{"formula": "lanthanum cobalt oxide", "sg": "P21/m, no. 11", "experiment": "LaCoO3 (R-3c): formation enthalpy = -1232 kJ/mol (powder, 298.15 K, acid solution calorimetry)", "xc": "r2SCAN+U", "E_form [eV per atom]": -2.55}
{"formula": "HgGeMoBr6", "sg": "P-1, no. 2", "xc": "r2SCAN+rVV10", "E_form [eV per atom]": -0.61}
{"formula": "TiCrB4", "sg": "P6/mmm, no. 191", "case": "no spin", "xc": "DFT-r2SCAN", "E_form [eV per atom]": -0.66}
{"formula": "Cr5Si3", "sg": "F222, no. 22", "experiment": "Cr5Si3 (I4/mcm): formation enthalpy = -279.6 kJ/mol, or -0.36223 eV/atom (298.15 K)", "xc": "DFT-r2SCAN", "E_form [eV per atom]": -0.12}
{"formula": "ErFe4P2", "sg": "P42/mnm, no. 136", "xc": "DFT-r2SCAN", "E_form [eV per atom]": -0.65}
{"formula": "YNiNbO5", "sg": "Imm2, no. 44", "xc": "r2SCAN+U", "E_form [eV per atom]": -2.65}
{"formula": "MgB3N3Se", "sg": "P-3, no. 147", "xc": "DFT-r2SCAN", "E_form [eV per atom]": -1.37}
{"formula": "S", "sg": "I41/acd", "experiment": "S (monoclinic, P21/c): formation enthalpy = 0.297 kJ/mol (298 K, relative to rhombic sulfur)", "xc": "r2SCAN+D4", "E_form [eV per atom]": 0.05}
{"formula": "LiMn8Al3B8", "sg": "P2/m, no. 10", "xc": "DFT-r2SCAN", "E_form [eV per atom]": -0.35}
{"formula": "zirconium oxysulfide", "sg": "P213, no. 198", "xc": "DFT-r2SCAN", "E_form [eV per atom]": -2.80}
{"formula": "La2Fe11Ir6", "sg": "R-3m", "xc": "DFT-r2SCAN", "E_form [eV per atom]": -0.14}
{"formula": "Mo4CrFe3Pt8", "sg": "P4/mmm, no. 123", "xc": "DFT-r2SCAN", "E_form [eV per atom]": -0.33}